Within Stillinger-Weber (force field), Cd2ZnSSe2 (Cm) ((100)-plane biaxial strain: +2%) is found to have an energy relative to the unstrained cell of 7.030 meV/atom and a mean in-plane stress, positive in tension of 2.221 GPa. ordered Sn0.25Si0.75O2 (C2/m) was studied in rigid-ion Morse (force field), where its volume equals 9.2 Å³/atom. Within DFT-r2SCAN, GeScSbSe4 (I-4m2) (+1.2% uniaxial strain along [001]) is found to have a volume of 25.1 Å³/atom. HfSnO4 (P-4m2) was studied in HSE06@PBE, where its calculated smallest direct gap equals 3.404 eV. Within optB88-vdW, HfZrN2 (P4/mmm) is found to have a formation energy of -2.16 eV/atom. Within DFT-PBE, Ga2Al2N3As (Cm) (+0.75% uniaxial strain along [001]) is found to have a longest distance from As to its first shell of neighbours of 2.308 Å and a mean transverse strain of -0.187 %. Within DFT-r2SCAN, PbCuO2 (P4/mmm) is found to have a calculated band gap of 0.00 eV. CuFeP (P-62m) was studied in SevenNet-l3i5 (machine-learned potential), where its lowest optical phonon at the zone centre (negative if imaginary) equals -105.4 cm⁻¹. Zr2MoN3 (P-3m1) was studied in DFT (LDA), where its density of states within about 0.2 eV of the Fermi level equals 0.512 states/eV per atom. Within DFT-PBE, HAuO2 (Pnma) (P = 10 GPa) is found to have a volume of 10.2 Å³/atom. When PbTe (Fm-3m) is measured, the band gap is 0.32 eV (direct). Within DFT (LDA), rock-salt PbTe (Fm-3m) is found to have a calculated band gap of 0.72 eV. Within GFN1-xTB (tight binding), W2Mo2S7Se (Cm) (+2.4% biaxial strain in the (100) plane) is found to have an electron effective mass of 0.77 m_e. ordered Ta0.5Nb0.5N (P-6) ((0001)-plane biaxial strain: -1.5%) was studied in DFT-PBEsol, where its volume equals 11.0 Å³/atom. As measured, BaZnO2 (P3121) at ambient pressure has a volume of 16.84 Å³/atom (diffraction). Within DFT-PBE, barium zincate (BaZnO2) (P3m1) (P = 0.5 GPa) is found to have a volume of 19.0 Å³/atom. Experiment gives unstrained CdTe (F-43m) a band gap of 1.44 eV. sphalerite-type cadmium telluride (uniaxial strain ε = +1% along [111]) was studied in DFT-PBE, where its calculated band gap equals 0.55 eV. ordered Hf0.5Zr0.5O2 (P-4m2) was studied in MACE-MPA-0 (machine-learned potential), where its elastic constant C11 equals 332.4 GPa, its elastic constant C12 equals 233.5 GPa, its elastic constant C13 equals 59.27 GPa, its elastic constant C33 equals 276.1 GPa and its elastic constant C44 equals -12.75 GPa. In the lab, Ga2O3 (monoclinic, C2/m) shows a formation enthalpy of -2.2576 eV/atom (298 K). Within DFT-PBEsol, gallium(III) oxide (Ga2O3) (R3m) is found to have a formation energy of -1.90 eV/atom. Na4CrF7 (F-43m) was studied in PBE+U, where its largest spin moment on one atom equals 2.920 μB. CsBa2 (P63/mmc) (constrained to the CsK2 lattice) was studied in DFT (LDA), where its density of states within about 0.4 eV of the Fermi level equals 1.548 states/eV per atom. Within DFT-PBEsol, BaSrZrPbO6 (Pmmm) (remark: doubtful) is found to have a hole mass (harmonic mean over directions) of 1.159 m_e. Rb3Ca2Cl7 (I4/mmm) was studied in PET-MAD-S 1.6 (machine-learned potential), where its volume equals 32.3 Å³/atom. NbW3O8 (Cmmm) (+4.5% uniaxial deformation along [001], cell otherwise fixed) was studied in PET-OMAD-S (machine-learned potential) (remark: doubtful: the cells may differ in a second way, such as a distortion that only some of them made, so their differences needn't come from the stated change), where its energy relative to the unstrained cell equals 52.14 meV/atom and its uniaxial stress, positive in tension equals 17.80 GPa. When Nb2P5 (orthorhombic high-pressure phase, quenched, Pnma) is measured, a = 16.727, b = 3.345, c = 7.909 Å (single crystal, 150 K, Pnma setting, single-crystal X-ray diffraction, on the paper's own axes). Nb2P5 (Pnma) ((001)-plane biaxial strain: -1%) was studied in DFT-PBE, where its lattice constant a equals 16.65 Å, its lattice constant b equals 3.323 Å, its lattice constant c equals 7.975 Å, its density equals 5.127 g/cm³, its mean distance to the nearest neighbour equals 2.401 Å and its shortest distance from Nb to its first shell of neighbours equals 2.482 Å. Within rSCAN, ScGa3O6 (Cm) (remark: doubtful) is found to have a hole mass (harmonic mean over directions) of 1.119 m_e. ordered Sc0.5Al0.5N (R-3m) (+3% uniaxial deformation along [11-20], cell otherwise fixed) was studied in DFT-HSE06, where its calculated smallest direct gap equals 3.889 eV. CdZn2Te3 (Cm) (Cm configuration, 39% heteroatomic pairs) was studied in HSE06@PBE, where its calculated smallest direct gap equals 1.618 eV. When GeSe (Pnma) is measured, the volume is 22.91 Å³/atom (diffraction). rock-salt GeSe (Fm-3m) was studied in SCAN, where its volume equals 22.0 Å³/atom. Within DFT-PBE, ordered PbZr0.5Ti0.5O3 (P4mm) (remark: doubtful: it includes the strain energy of another functional's geometry) is found to have a formation energy of -2.35 eV/atom. ordered Ga0.5Al0.5As0.5Sb0.5 (R3m) was studied in DFT (LDA), where its formation energy equals -0.21 eV/atom. Ge3Si (P63mc) (+1.5% shear strain between [0001] and [1-100]) was studied in DFT-PBEsol, where its mean distance to the nearest neighbour equals 2.423 Å, its shortest distance from Si to its first shell of neighbours equals 2.415 Å and its longest distance from Si to its first shell of neighbours equals 2.425 Å. Within vdW-DF-cx, CdCl2-type CoCl2 (R-3m) is found to have a lowest optical phonon at the zone centre (negative if imaginary) of 164.3 cm⁻¹. Ag3CuAl8 (C222) ((001)-plane biaxial strain: -1.6%) was studied in PET-OMAD-S (machine-learned potential), where its energy relative to the unstrained cell equals 3.433 meV/atom and its mean in-plane stress, positive in tension equals -2.164 GPa.